Calculated properties

r²SCAN+U predicts that CuPdO2 (space group P2/m) has a highest magnetic moment on any atom of 0.62 μB, a μ_0M_s of 0.00 T and a min(E_non-FM) − E_FM of -15.8 meV per magnetic atom.

Measurements on ZrBr4 (Pa-3) find a cohesive energy of 3.75 eV per atom (heats of formation). diffusion Monte Carlo on cohesion (with LDA's fixed nodes) gives ZrBr4 (zirconium tetrabromide) (space group P2/c) a DMC cohesive energy of 3.94 eV atom⁻¹.

r²SCAN+rVV10 predicts that CuIn5S8 (space group F-43m) has a net magnetic moment μ of 0.0 μ_B/atom.

r²SCAN+U gives Cu2MnTiO6 (space group P1) a heat of formation of -1.8 eV atom⁻¹.

hybrid DFT (HSE06) gives LiCaSeI (space group P6_3mc) a calculated smallest valence-to-conduction band separation at the same k-point of 4.53 eV and a calculated band gap with SOC of 4.00 eV.

DFT (r2SCAN) predicts that Sc5MgSi (space group C2/m) has a heat of formation of -0.3 eV atom⁻¹.

DFT (r2SCAN) predicts that the (10-14) surface plane of W2O3 (tungsten(III) oxide) (space group R-3c) has a surface formation energy of 2.3 J/m².

DFT (r2SCAN) gives Sr2VO4F (space group P2_1/c) a heat of formation of -3.3 eV atom⁻¹.

GW (G0W0@r²SCAN) gives Na21CaZr12O35(NO2) (space group Cm) a calculated band gap of 5.5 eV.

DFT (r2SCAN) predicts that Zn3Mo2N4 (space group P31m) has a volumetric mass density of 6.97 g/cm³, a decomposition energy (negative if stable) of 187 meV atom⁻¹ and an atomization energy per atom of 4.07 eV atom⁻¹.

DFT (r2SCAN) predicts that the (211) surface of Fe4Rh3Pd (space group Im-3m) has a surface formation energy of 2.1 J/m².

DFT (r2SCAN) predicts that CuWO3 (space group Cm) has a volumetric mass density of 7.27 g/cm³, a decomposition energy (negative if stable) of 42 meV atom⁻¹, an atomization energy per atom of 5.88 eV atom⁻¹ and a N(E_F) of 0.08 per eV per atom.

MS2 predicts that HfTaNb2S2 (space group P4mm) has a heat of formation of -0.8 eV atom⁻¹.

r²SCAN+rVV10 gives CaPbO3 (space group R3c) a net magnetic moment μ of 0.0 μ_B/atom.

Experimentally, FeCl2 (hexagonal, R-3m) has an ordered moment of 4.4 μB (for Fe, neutron diffraction). Experimentally, FeCl2 (phase not stated) has a saturation magnetisation of 0.758 T (single crystal, along c, 1.3 K, field-induced saturation of a metamagnet). r²SCAN+U+rVV10 gives FeCl2 (ferrous chloride) (space group P-3m1) a highest magnetic moment on any atom of 3.61 μB, a μ_0M_s of 0.00 T and a min(E_non-FM) − E_FM of -0.7 meV per magnetic atom.

Experiment gives CaFe2O4 (Pnma) a band gap of 1.9 eV (p-type). DFT (r2SCAN) gives CaFe2O4 (calcium ferrite) (space group P1) a calculated band gap of 1.3 eV.

r²SCAN+rVV10 predicts that YNbPd2Se5 (space group Pmm2) (remark: the magnetic order is undecided) has a highest magnetic moment on any atom of 0.28 μB, a μ_0M_s of 0.00 T, an absolute DOS spin polarization at E_F of 0.00 % and a min(E_non-FM) − E_FM of -3.6 meV per magnetic atom.

r²SCAN+rVV10 gives ZrNbMoS5 (space group P1) a mean atomic volume of 19 Å³ per atom.

r²SCAN+rVV10 predicts that the (40-1) surface plane of Co2MnO5(OH) (space group Cm) has a surface formation energy of 1.4 J/m².

DFT (r2SCAN) gives LiLaY2TiO7 (space group P2_1) a G of 62 GPa and an elastic modulus of 158 GPa.

PBEsol+DMFT at 600 K with a fixed double counting predicts that CuCo2Se2 (space group P-4m2) (double counting: fixed, bands: pbesol, kelvin: 600) has a minimum of the magnetic-ion character at the VBM and at the CBM (DMFT, 0 if gapless or if the gap is set by a wide band) of 0.00 %.

r²SCAN+rVV10 gives HfTe2Se3 (space group Cmcm) a calculated band gap of 0.0 eV.

r²SCAN+U+rVV10 gives HoCoFeCl7 (space group C2) a mean atomic volume of 23 Å³ per atom.

r²SCAN+rVV10 predicts that Sn2WO4 (space group Pbcn) has a volumetric mass density of 7.61 g/cm³, a decomposition energy (negative if stable) of 139 meV atom⁻¹, an atomization energy per atom of 5.46 eV atom⁻¹ and a N(E_F) of 0.05 per eV per atom.

DFT (r2SCAN) predicts that FeCo5In2N2 (space group I4/mmm) has a highest magnetic moment on any atom of 2.23 μB, a μ_0M_s of 0.78 T, an absolute DOS spin polarization at E_F of 26 % and a min(E_non-FM) − E_FM of 53 meV per magnetic atom.

DFT (r2SCAN) gives SrGa2GeN4 (space group P3121) a calculated smallest valence-to-conduction band separation at the same k-point of 2.02 eV.

Experiment gives ZrPt3 (Pm-3m) a volume of 15.88 Å³/atom (diffraction). DFT (r2SCAN) gives ZrPt3 (space group R-3m) a mean atomic volume of 16 Å³ per atom.

r²SCAN+U predicts that DyV8O12 (space group Imm2) (remark: 4f moments left out) has a net magnetic moment μ of 0.0 μ_B/atom.

r²SCAN+rVV10 predicts that AuO (space group P2_1/c) (no spin) has a volumetric mass density of 12.30 g/cm³ and an atomization energy per atom of 3.45 eV atom⁻¹.

r²SCAN+U gives ZrV2O5 (space group Pnma) a volumetric mass density of 5.50 g/cm³ and a decomposition energy (negative if stable) of 20 meV atom⁻¹.

DFT (r2SCAN) gives U2Nb (space group P6_3/mmc) (no spin) a calculated band gap of 0.0 eV.

DFT (r2SCAN) predicts that Ni3Fe3O8 (space group R-3m) has a volumetric mass density of 5.58 g/cm³, a decomposition energy (negative if stable) of 2 meV atom⁻¹, an atomization energy per atom of 5.09 eV atom⁻¹ and a N(E_F) of 0.30 per eV per atom.